compound & symmetry & theory & result & experiment \\
\hline
Li$_{2}$EuNbO$_{2}$N$_{2}$ & Fmm2 & the free ion's multiplets & theoretical free-ion effective moment per f ion at 300 K 3.1 μB & - \\
Ca$_{3}$SiH$_{2}$ & Cmcm & DD-r²SCANH & calculated energy gap 0.97 eV & - \\
Tl$_{3}$SbSe$_{3}$ & P2$_{1}$3 & r²SCAN+rVV10 & modulus of rigidity (G) 10 GPa; E-modulus 28 GPa & - \\
GdBiO$_{3}$ (gadolinium bismuth oxide) & R$\bar{3}$ & HSE06 & calculated minimum vertical gap between the valence and conduction bands 3.89 eV & GdBiO3 (fluorite-type cubic, Fm-3m): band gap = 2.25 eV (powder, UV-Vis diffuse reflectance) \\